Simulation summary

When Zr4V5 in I4/mmm (spins alternating (001) planes) is calculated with HSEsol, the magnetization M is 0.00 μ_B/atom. When Ni7Pt2Pd2 in C2/m is calculated with PBEsol, the electronic DOS in a window of about ±0.4 eV centered on the Fermi energy is 1.496 states/eV per atom, the spin polarisation near the Fermi level is -52.19 % and the maximum atom-resolved spin moment is 0.716 μB. We ran TASK on O in C2/m (remark: doubtful) and found that its CBM effective mass is 1.82 m_0. We ran HISS on Sn5Ag3 in Cm and found that its electronic DOS in a window of about ±0.2 eV centered on the Fermi energy is 0.329 states/eV per atom. When cubic NbKO3 (4 GPa) is calculated with LAK (remark: doubtful), the hole eff. mass (directional harmonic avg.) is 1.557 m_0. When CsLaSe2 in R-3m is calculated with PET-OMat-S (machine-learned potential), the Voigt–Reuss–Hill shear modulus is 17.91 GPa, the Hill-averaged Young's modulus is 44.94 GPa, the elastic stiffness coefficient c11 is 57.74 GPa, the elastic stiffness coefficient c12 is 18.19 GPa, the elastic stiffness coefficient c13 is 17.46 GPa and the elastic stiffness coefficient c33 is 52.89 GPa. When CuNi2AuIn2 in Cmmm (-1.5% uniaxial strain along [001]) is calculated with PET-OMAD-S (machine-learned potential), the energy relative to the unstrained structure is 1.925 meV/atom and the uniaxial tensile stress (negative in compression) is -2.502 GPa. When ZrMnZn3Hg in R3m (+0.8% uniaxial strain along [0001]) is calculated with HSE12s, the computed VBM–CBM gap is 0.00 eV. When MgSr in Pm-3m is calculated with r2SCAN, the electronic DOS in a window of about ±0.2 eV centered on the Fermi energy is 0.878 states/eV per atom, the mean magnitude of the group velocity on the Fermi surface is 5.235 10⁵ m/s, the Voigt–Reuss–Hill shear modulus is 13.10 GPa, the Hill-averaged Young's modulus is 32.45 GPa, the elastic stiffness coefficient c11 is 29.35 GPa and the elastic stiffness coefficient c12 is 16.36 GPa. When CaInAlSe4 in I-4 is calculated with B3PW91, the computed VBM–CBM gap is 3.63 eV. We ran HSE06 on Ge3Bi2Te6 in R-3m and found that its computed Eg (direct) is 0.968 eV. In experiments on it, the band gap is 0.24 eV (0 K, intrinsic conductivity against temperature). When SnZn2Au in P4/mmm is calculated with HSE06, the electronic DOS in a window of about ±0.2 eV centered on the Fermi energy is 0.285 states/eV per atom and the mean magnitude of the group velocity on the Fermi surface is 13.53 10⁵ m/s. We ran GFN1-xTB (tight binding) on SC16 GaAs in Pa-3 and found that its volume is 22.1 Å^3/atom. When GaAs (F-43m) is measured, the volume is 22.59 Å³/atom (diffraction). When ScAuGa in P-62m is calculated with PET-OMAD-S (machine-learned potential), the incompressibility is 108 GPa. We ran BLYP on Ir8ReMn in P4/m (parallel spins) and found that its maximum atom-resolved spin moment is 3.074 μB. We ran GFN1-xTB (tight binding) on Cu8Ag in I4/mmm and found that its energy relative to the P-31m phase is 24.99 meV/atom.